First-principles data

PBEsol predicts that Zn3O4 (space group Fd-3m, No. 227) (ε_biax = +1.2% in the (111) plane) has a mean atomic volume of 10.7 Å3/atom.

When unstrained GaAs (F-43m) is measured, the volume is 22.59 Å³/atom (diffraction). bond-order (force field) gives zinc-blende GaAs (space group F-43m, No. 216) (ε_[111] = +1%, uniaxial) a mean atomic volume of 22.8 Å3/atom.

MACE-MPA-0 (machine-learned potential) predicts that Mn2SeTe (space group P-6m2) (remark: not the ground state) has a mean atomic volume of 21.8 Å3/atom.

PET-MAD-S 1.6+D3(BJ) (machine-learned potential) gives LuAl3O6 (space group R3) a mean atomic volume of 9.4 Å3/atom.